Computed values

Within HSE, Mg4 Mn1 Se5 (C2/m) is found to have a calculated bandgap energy of 2.41 eV.

Fr2ThI6 (Fm-3m) was studied in HSE, where its calculated bandgap energy equals 3.87 eV.

Within r²SCAN, F6 K2 Mg1 Na1 (Fm-3m) is found to have a calculated bandgap energy of 0.00 eV.

Au1 I6 V1 (C2/m) was studied in r²SCAN+U+rVV10, where its calculated bandgap energy equals 0.00 eV.

Within r²SCAN+rVV10, In1 Sb1 Se1 Sn1 (R3m) is found to have a calculated bandgap energy of 0.00 eV.

Au2 Ge2 Mg2 Sr1 (R-3m) was studied in r²SCAN, where its calculated bandgap energy equals 0.00 eV.

Bi1 Mg3 N1 (Pm-3m) was studied in HSE, where its calculated bandgap energy equals 1.26 eV.

Within HSE, S6 Sb2 Tl2 U1 (P-1) is found to have a calculated bandgap energy of 2.24 eV.

Within HSE, Mn7 O12 Pr1 (C2/m) (remark: 4f levels left out) is found to have a calculated bandgap energy of 0.00 eV.

Within HSE, La1 Se6 Tb2 Tl3 (C2/m) (remark: 4f levels left out) is found to have a calculated bandgap energy of 1.83 eV.

Within r²SCAN+rVV10, Au1 Cl6 Cu1 Rb1 (P1) is found to have a calculated bandgap energy of 1.17 eV.

Within HSE, Al1 C3 La3 (Pmma) is found to have a calculated bandgap energy of 0.00 eV.

Within HSE, Ba1 Cu1 Sb1 (P6₃/mmc) is found to have a calculated bandgap energy of 0.15 eV.

Within r²SCAN, TiV2Ir (Ama2) is found to have a calculated bandgap energy of 0.00 eV.

BaDy2CoO5 (Pnma) was studied in HSE (remark: 4f levels left out), where its calculated bandgap energy equals 3.85 eV.

Within HSE, Be1 Cs2 F4 (Pnma) is found to have a calculated bandgap energy of 9.06 eV.

F11 Ni6 O1 (P1) was studied in HSE, where its calculated bandgap energy equals 2.98 eV.

Nb2Au2Al (Cmmm) was studied in r²SCAN, where its calculated bandgap energy equals 0.00 eV.

Ba3 Np2 O7 (I4/mmm) was studied in HSE, where its calculated bandgap energy equals 2.96 eV.

Within HSE, Ge2 Ru2 Th1 (I4/mmm) is found to have a calculated bandgap energy of 0.00 eV.

F6 H8 N2 Ti1 (P-3m1) was studied in r²SCAN+rVV10, where its calculated bandgap energy equals 5.52 eV.

FrGeAt3 (R3m) was studied in HSE, where its calculated bandgap energy equals 0.88 eV.

Within r²SCAN, La2 O5 Se2 Ti2 (C2/m) is found to have a calculated bandgap energy of 0.95 eV.

Within HSE, laffittite (AgHgAsS₃) is found to have a calculated bandgap energy of 2.09 eV. In the lab, AgHgAsS3 (Cc) shows an optical gap of 1.9 eV (at an unstated temperature).

Ag1 Au1 S4 Y2 (P-6m2) was studied in HSE, where its calculated bandgap energy equals 2.81 eV.

Cd1 Dy2 Ge4 O12 (P-1) was studied in r²SCAN (remark: 4f levels left out), where its calculated bandgap energy equals 3.55 eV.

Within HSE, Co1 F4 Mg1 (I4₁md) is found to have a calculated bandgap energy of 5.19 eV.

I5 K4 Tl1 (I4/m) was studied in HSE, where its calculated bandgap energy equals 4.08 eV.

Cs6AgAu2I3 (C2/m) was studied in r²SCAN+rVV10, where its calculated bandgap energy equals 2.09 eV.

Within HSE, La2 N5 Ti1 V1 (Cmc2₁) is found to have a calculated bandgap energy of 1.59 eV.

Am1 Pd2 (Fd-3m) was studied in r²SCAN, where its calculated bandgap energy equals 0.00 eV.

Within HSE, Hf1 Sc1 Se3 (C2/m) is found to have a calculated bandgap energy of 0.00 eV.